Computed values

Experiment gives PbHfO3 (perovskite, Pbam) a band gap of 3.4 eV (optical measurement). WC gives cubic lead hafnate a computed minimum direct energy gap of 2.362 eV.